[GGA-PBEsol] GaTlSeTe in R3m, 2D slab, 4L (remark: doubtful): electron work function = 4.64 eV
[GGA-PBE] Ni2Pd in P-3m1, (11-20) surface plane, 6.6 Å thin film: electron work function = 4.58 eV
[DFT-LDA] GeSi2 in P3m1, Ge-site P (site 1 of 4), 1 out of 12: cell parameter a = 3.862 angstrom, c-axis length = 18.87 angstrom, mean distance between the dopant and its 4 nearest neighbours = 2.321 angstrom, relative change in mean atomic volume = -0.818 %
[PET-OMat-S (machine-learned potential)] GeSi3C3Sn in P3m1: elastic stiffness coefficient c44 = 75.78 GPa
[DFT-LDA] CdPbSSe in R3m, (11-20) surface plane, 6.0 Å thin film: surface energy = 0.47 J/m2
[LAK] ordered AlAs0.75P0.25 in P-43m: direction-averaged hole mass mh (harmonic mean) = 0.306 m₀, highest zone-center phonon frequency of the computed cell = 403.7 cm^-1, alloy formation enthalpy from the F-43m parent compounds AlAs and AlP = 7.540 meV atom⁻¹
[PET-OMAD-S (machine-learned potential)] ZnNiTa6 in Pm-3, Zn-site Mg, 1 out of 4: energy of substitution = 0.99 eV
[GGA-PBEsol] Cu in Fm-3m: mean atomic volume = 11.4 A^3/atom [measured: volume 11.79 Å³/atom (293 K, diffraction)]